When Ni3Pd3Cd2 in P-6m2 (1/1 superlattice) is calculated with HSE03, the theoretical VBM–CBM gap is 0.0 eV.
When a sheet of Ca2In2S5 is calculated with HSE06+D3, the theoretical VBM–CBM gap is 2.0 eV.
We ran DFT-LDA on TiSnS4 in P-4m2 (2/2 superlattice) and found that its theoretical VBM–CBM gap is 0.3 eV.
We ran hybrid DFT (HSE06) on Ta3Fe2 in I4/mmm and found that its theoretical VBM–CBM gap is 0.0 eV.
When a sheet of WSTe (two layers, parallel, S over W) is calculated with DFT (r2SCAN) (remark: doubtful: the gap is so narrow that the bands may be crossed or inverted), the theoretical VBM–CBM gap is 0.1 eV.
When Mg2Ag3In in P-3m1 is calculated with OFR2, the theoretical VBM–CBM gap is 0.0 eV.
We ran OFR2 on A15 Mo3Si and found that its theoretical VBM–CBM gap is 0.0 eV. Experiment gives it a band gap of 0 eV (a metal, no gap).
When YLuH2ClI3 in P3m1 (1 + 1 superlattice) is calculated with DFT-LDA, the theoretical VBM–CBM gap is 2.8 eV.
We ran HSE03 on MgNbCo2 in Fm-3m and found that its theoretical VBM–CBM gap is 0.0 eV.
We ran hybrid DFT (HSE06) on CuRuAl2 in P4/mmm (4/4 superlattice) and found that its theoretical VBM–CBM gap is 0.0 eV.
We ran MN12-SX on In3GaTeSeS2 in Pm (1/1 superlattice) and found that its theoretical VBM–CBM gap is 1.4 eV.
We ran DFT-LDA on CoSi in Pmmn and found that its theoretical VBM–CBM gap is 0.0 eV.
When U2CuNiP4 in P21/m (2 + 2 superlattice) is calculated with DFT (PBEsol), the theoretical VBM–CBM gap is 0.0 eV.
When K2ZrTiO6 in Cm (1/1 superlattice) is calculated with DFT (r2SCAN), the theoretical VBM–CBM gap is 2.6 eV.
We ran hybrid DFT (HSE06) on Zn4SSe3 in I-42m and found that its theoretical VBM–CBM gap is 2.5 eV.
When CdTiAlGa in Pmmm (1/1 superlattice) is calculated with DFT-LDA, the theoretical VBM–CBM gap is 0.0 eV.
When Fe3AlGe2 in P4/mmm is calculated with DFT (PBEsol), the theoretical VBM–CBM gap is 0.0 eV.
When Sr2Mg2BiSb in P4/nmm (2/2 superlattice) is calculated with hybrid DFT (HSE06), the theoretical VBM–CBM gap is 0.0 eV.
We ran TPSS on AuAlS2 in P3m1 and found that its theoretical VBM–CBM gap is 1.3 eV.
When Pb2CdSnS4 in P2/m is calculated with hybrid DFT (HSE06), the theoretical VBM–CBM gap is 0.2 eV.
When FeRuPt in I4mm is calculated with DFT (PBEsol) (remark: not the ground state), the theoretical VBM–CBM gap is 0.0 eV.
When Bi2VSbO8 in I-4 (1/1 superlattice) is calculated with hybrid DFT (HSE06), the theoretical VBM–CBM gap is 3.7 eV.
When MgMnW2O8 in P2 (1/1 superlattice) is calculated with mTASK (remark: not the ground state), the theoretical VBM–CBM gap is 2.6 eV.
When LaYAu2O4 in P-3m1 (1/1 superlattice) is calculated with hybrid DFT (HSE06), the theoretical VBM–CBM gap is 3.7 eV.
When MoWRhCo in Pmmm (2/2 superlattice) is calculated with hybrid DFT (HSE06), the theoretical VBM–CBM gap is 0.0 eV.
When Ru3Co2Ni in P3m1 is calculated with DFT (r2SCAN), the theoretical VBM–CBM gap is 0.0 eV.
We ran AM05 on YHf2N3 in P-3m1 and found that its theoretical VBM–CBM gap is 0.0 eV.
We ran optB86b-vdW on CrRuFeGa in F-43m and found that its theoretical VBM–CBM gap is 0.0 eV.
When Fe4MnCoPt4Ni2 in P4mm (2/2 superlattice) is calculated with DFT (PBEsol), the theoretical VBM–CBM gap is 0.0 eV.
We ran DFT (PBEsol) on HfPdNiZn in F-43m and found that its theoretical VBM–CBM gap is 0.0 eV.
When BaSrAt4 in P-3m1 (1/1 superlattice) is calculated with r2SCAN+rVV10, the theoretical VBM–CBM gap is 3.4 eV.
We ran DSH on MgCdAt4 in I-4 (3/3 superlattice) and found that its theoretical VBM–CBM gap is 3.8 eV.